Calculated properties

Q: What does r2SCAN give for a (100)-oriented Rb2KTcO4 surface (No. 82) (9.5 Å thick film)?
A: The average distance from each atom to its closest neighbor is 2.161 Å, the slab thickness d between the centres of the outermost atoms is 8.535 Å and the minimum nearest-neighbour distance is 1.777 Å.

Task: estimate the TPSSh result for Br substituting for Se (3-fold site) in AgSe3I (Pmna) (1 in 24) (remark: doubtful: a hybrid seldom loses a moment, so this one has probably kept a false state from its start).
Answer: net spin magnetisation per cell 0.000 Bohr magnetons and largest atomic spin magnetic moment 0.000 Bohr magnetons

Q: What does PBEsol give for Bi(Si) (6-fold site) in benitoite-type BaSi4O9 (sublattice concentration 1/8)?
A: The net spin magnetisation per cell is 0.998 Bohr magnetons, the largest atomic spin magnetic moment is 0.217 Bohr magnetons and the median of the optical transition energies is 9.869 eV.

Q: What does PBEsol give for Sn(Al) (site 3 of 3) in Al6As5Sb (No. 115) (sublattice concentration 1/12)?
A: The substitution energy E_sub is 1.3 eV.

Task: estimate the SCAN+rVV10 result for a (11-20)-oriented Ga3Al2P4Sb surface (No. 160) (7.9 Å thick film) (remark: doubtful: it includes the strain energy of another functional's geometry).
Answer: surface energy 0.9 J/m^2

Q: What does r2SCAN give for TaSi2 (P3212)?
A: The average DOS within approximately ±0.4 eV of the Fermi level is 0.283 states/eV per atom.

Q: What does r2SCAN+D3(BJ)-ATM give for a (110)-oriented Ag2SiAs2 surface (No. 122) (12.0 Å thick film)?
A: The EA is 4.0 eV.

Task: estimate the WC result for Al2InSi3C3N3 (No. 157).
Answer: electron effective mass 0.35 mₑ

Q: What does MACE-MPA-0 (machine-learned potential) give for Fe(Nb)⁰ in ZrNb2Fe9 (No. 166) (36-atom host supercell, chemical potentials taken from the elemental phases)?
A: The formation enthalpy is 1.0 eV.

Experiment gives TaVO5 (Pnma) a volume of 16.19 Å³/atom (diffraction).
Task: estimate the TPSS result for TaVO5 (P4/n).
Answer: mean atomic volume 14 Å3/atom

Task: estimate the LDA result for La(Y) in YRhZn4 (No. 216) (sublattice concentration 1/4).
Answer: calculated largest gap near EF 0.210 eV and calculated energy separation between the highest filled and lowest empty states 0.210 eV

Q: What does LDA give for Be(Si) in CrB-type ScSi (No. 63) (8.33% Be doping)?
A: The average DOS within approximately ±0.4 eV of the Fermi level is 0.564 states/eV per atom.

Q: What does HSE06 give for a (11-20)-oriented Ga4N3P surface (No. 160) (6.7 Å thick film)?
A: The calculated band gap Eg is 1.8 eV.

Task: estimate the PBEsol result for Ni substituting for Co in MnCo2Sn (Fm-3m) (1 in 16) (remark: doubtful: the average over energy may be far from the value at the Fermi level itself, and can even change the other way).
Answer: spin polarisation in the vicinity of the Fermi level 33.29 %

Q: What does WC give for H(i)⁰ in V2O5 (No. 9) (simulation box of 28 atoms)?
A: The net spin magnetisation per cell is 0.925 Bohr magnetons and the largest atomic spin magnetic moment is 0.334 Bohr magnetons.

Task: estimate the HSE06 result for V(Au)⁰ in Au2Ag5Al (No. 55) (simulation box of 32 atoms).
Answer: average DOS within approximately ±0.4 eV of the Fermi level 0.242 states/eV per atom

Q: What does r2SCAN give for In5S7 (No. 12)?
A: The calculated band gap Eg is 0.0 eV.

Q: What does rMS-RPBEl give for Pd(Ni) (site 1 of 2) in kagome-staircase Ni3V2O8 (sublattice concentration 1/6) (remark: doubtful: the run may have ended in a false, metastable or unconverged electronic or spin state)?
A: The net spin magnetisation per cell is 10 Bohr magnetons.

Measurements on ScP (Fm-3m) find a volume of 18.74 Å³/atom (diffraction).
Task: estimate the PET-OMat-S (machine-learned potential) result for rock-salt ScP (Fm-3m).
Answer: mean atomic volume 19 Å3/atom

Task: estimate the PET-OMAD-S (machine-learned potential) result for La2CuSi2 (No. 12) (remark: without LO-TO splitting).
Answer: ω_max(Γ) 390 cm⁻¹

Q: What does TASK give for a neutral H interstitial in LiCa4B3N6 (Im-3m) (28-atom cell)?
A: The net spin magnetisation per cell is 1 Bohr magnetons and the largest atomic spin magnetic moment is 0.168 Bohr magnetons.

Q: What does r2SCAN+rVV10 give for Ba3ZrCr2O9 (No. 164)?
A: The average DOS within approximately ±0.4 eV of the Fermi level is 0.352 states/eV per atom, the spin polarisation in the vicinity of the Fermi level is 99.97 % and the largest atomic spin magnetic moment is 1.878 Bohr magnetons.

Q: What does PBEsol give for Bi(Si) (site 2 of 3) in VSiC2 (No. 156) (sublattice concentration 1/12)?
A: The substitution energy E_sub is 3.7 eV.

Task: estimate the LDA result for Y3IrRhPtZn3 (P3).
Answer: average DOS within approximately ±0.4 eV of the Fermi level 0.558 states/eV per atom